Calculated properties

compound  symmetry  system  functional  result  measured
Hf2CrSi2  No. 12  -  DFT-PBEsol  average distance from the Cr site to its 4 nearest neighbors 2.346 angstrom  -
SnS  P63/mmc  -  mBEEF  V/N 25.2 A^3/atom  SnS (Pnma): volume 24.19 Å³/atom (diffraction)
α-Y2Si2O7  -  uniaxially strained by +1% along [001], zero transverse strain  DFT-PBEsol  εs 13.9  -
TaZn7  Fm-3m  -1.5% uniaxial strain along [111]  DFT-HSE06  theoretical band-gap energy 0.00 eV  -